| Compound | Symmetry | System | measured | Method | Remark | Result |
|---|---|---|---|---|---|---|
| NaAuCl2 | P4/mmm | - | - | PBE | - | ΔEf -0.86 eV/atom |
| Pt3In2 | P63/mmc | -2.25% uniaxial strain along [0001] | unstrained Pt3In2 (P63/mmc): band gap 0 eV (a metal, no gap) | LAK | - | calculated electronic band gap 0.00 eV |
| Ag3In2CoO6 | C2/m | - | - | r²SCAN | - | hole eff. mass (directional harmonic avg.) 1.019 m₀ |
| CaO | - | P = 8 GPa | CaO (rocksalt, Fm-3m) at ambient pressure: band gap 6.9 eV | PW91 | - | calculated electronic band gap 3.68 eV |
| ordered Hf₀.₆Zr₀.₄N | #166 | -2% (0001) biaxial strain | - | PET-MAD-S 1.6 (machine-learned potential) | - | mean atomic volume 11.6 Å³/atom |
| Ti₂PbSrO₆ | #123 | +2.25% (001) biaxial strain | - | HSE06 | - | calculated Eg (direct) 3.361 eV |
| CrW₇ | #12 | - | - | PBE | - | mean atomic volume 15.6 Å³/atom |
| Pb₆C₅Ge | #156 | - | - | r²SCAN | doubtful: it includes the strain energy of another functional's geometry | ΔEf 1.30 eV/atom |
| beta-quartz GeO2 | P6222 | - | GeO2 (rutile, P42/mnm): band gap 4.68 eV (10 K, optical absorption) | r2SCANh | - | calculated electronic band gap 4.95 eV |
| MgGeO₃ | #99 | - | MgGeO3 (C2/c): volume 10.88 Å³/atom (293 K, diffraction) | PBE+D3(BJ) | - | mean atomic volume 11.4 Å³/atom |
| ordered In₀.₅GaAl₀.₅O₃ | #146 | - | - | PBE | - | ΔEf -2.02 eV/atom |
| Ca₃H₂I₄ | #139 | P = 6 GPa | - | rVV10 | - | mean atomic volume 30.2 Å³/atom |
| BiMgK | #129 | [100]–[001] shear strain: +2.25% | unstrained BiMgK (P4/nmm): band gap 0.02 eV (single crystal, 5.2 K, scanning tunnelling spectroscopy) | PBE | - | calculated electronic band gap 0.46 eV |
| MnP-type WP | #62 | P = 3 GPa | - | r2SCAN+SOC | - | electronic density of states near the Fermi level (within about 0.2 eV) 0.374 states/eV per atom |
| TiSi | #65 | [100] axis strained uniaxially by -1% | - | PBEsol | - | electronic density of states near the Fermi level (within about 0.2 eV) 0.544 states/eV per atom; E_strain 0.758 meV per atom; uniaxial stress (tension positive) -1.350 GPa |
| AgBa₂Sb | #225 | [110]–[001] shear strain: +2.25% | - | revPBE+D3(BJ) | - | lowest Γ-point phonon frequency excluding acoustic modes (imaginary reported as negative) 64.71 1/cm |
| ZnAgLaAs₂ | #156 | - | - | HSE06@PBE | - | calculated Eg (direct) 0.671 eV |
| FeCl₂ | - | atomically thin sheet | - | PBEsol | - | vacuum work function 5.29 eV |
| Zr₃SiO₈ | #10 | - | - | PBEsol | - | ρ 5.161 g/cm^3; mean nearest-neighbor separation 1.956 Å; lattice parameter a 4.673 Å; b 3.141 Å; lattice parameter c 9.424 Å; conventional unit cell angle β 91.49 ° |
| IrAs3 | Im-3 | - | - | PBEsol | - | G_VRH 90.18 GPa; Young's modulus E in the Hill approximation 223.8 GPa; single-crystal elastic constant C11 276.1 GPa; single-crystal elastic constant C12 78.06 GPa; single-crystal elastic constant C44 84.72 GPa |
| FeOCl | - | atomically thin sheet | - | r²SCAN | not the ground state; doubtful | mean in-plane stiffness (2D Young's modulus) 107.8 N/m |
| ScGeBiS₄ | - | atomically thin sheet | - | PBEsol | doubtful | conduction band minimum below the vacuum level 5.41 eV |
| Li2Ca2SbAs | Pmm2 | -2.4% uniaxial strain along [100] | - | PBE | - | electronic density of states near the Fermi level (within about 0.2 eV) 0.262 states/eV per atom; E_strain 2.980 meV per atom; uniaxial stress (tension positive) -1.320 GPa |
| SnGeSe4 | - | sheet, +2.4% biaxial strain in its plane | - | PET-OMAD-S (machine-learned potential) | - | E_strain 11.56 meV per atom; mean in-plane stress (σxx + σyy)/2 (negative in compression) 1.819 N/m |